Task: estimate the r2SCAN result for trigonal Ac1 Li2 Na1 P2 [P$\bar{3}$m1] ((0001) biaxial strain, ε = -4.5%).
Answer: low-frequency dielectric constant 21.9

Task: estimate the Stillinger-Weber (force field) result for trigonal Cd6 S4 Se1 Te1 [P3m1].
Answer: minimum optical phonon frequency ω$_{min}$ at the Γ point (imaginary modes negative) 36.64 1/cm

Task: estimate the rVV10 result for trigonal Hf3 S4 Te2 [P$\bar{3}$m1].
Answer: formation energy -1.37 eV per atom

Q: What does LDA (VWN) give for tetragonal ordered Na$_{1.5}$Li$_{0.5}$Se [P$\bar{4}$m2]?
A: The m$_h$* (harmonic average over directions) is 0.695 m_e.

Task: estimate the TPSS result for orthorhombic Ca1 O4 Ti2 [Cmcm].
Answer: mean density of states in a window of roughly ±0.4 eV centred on E$_F$ 0.418 states/eV per atom

Q: What does rev-vdW-DF2 give for r-BN [R3m] (+3% uniaxial strain along [11-20]) (remark: without LO-TO splitting)?
A: The highest phonon wavenumber at q = 0 (without LO–TO splitting) is 1304 1/cm.
Experiment gives unstrained BN (rhombohedral, ABC stacking, R3m) a highest zone-centre phonon of 1366 cm⁻¹ (powder, Raman spectroscopy).

Task: estimate the PET-OMat-S (machine-learned potential) result for hexagonal As1 Hf1 Nb1 P1 [P6$_3$mc].
Answer: average volume per atom 18.1 Å³ per atom

Q: What does HSE06 give for orthorhombic Cu2 S3 Si1 [Imm2] ((010) biaxial strain, ε = -1.5%)?
A: The first-shell Si bond distance (max.) is 2.240 angstrom and the ε$_⊥$ (normal to the (010) plane) is 1.091 %.

Task: estimate the WC result for Nb2CuC [P63/mmc].
Answer: mean density of states in a window of roughly ±0.2 eV centred on E$_F$ 0.730 states/eV per atom

Q: What does HSE06 give for hexagonal Al1 F4 Ga3 O4 [P$\bar{6}$m2]?
A: The m$_h$* (harmonic average over directions) is 2.329 m_e, the VRH shear modulus G is 71.76 GPa, the VRH Young's modulus is 188.6 GPa, the elastic constant C$_{11}$ is 283.8 GPa, the elastic constant C$_{12}$ is 178.3 GPa and the elastic constant C$_{13}$ is 44.65 GPa.

Task: estimate the vdW-DF2 result for tetragonal Na1 S1 Tl1 [P4/nmm] (remark: doubtful: the cell is unstable against strain in DFT).
Answer: elastic constant C$_{11}$ 39.31 GPa, elastic constant C$_{12}$ 12.51 GPa, elastic constant C$_{13}$ 20.99 GPa, elastic constant C$_{33}$ 41.19 GPa and elastic constant C$_{44}$ -6.27 GPa

Task: estimate the r2SCAN result for orthorhombic Ag1 S2 Se1 Sr1 Y1 [Cmcm].
Answer: m$_h$* (harmonic average over directions) 0.600 m_e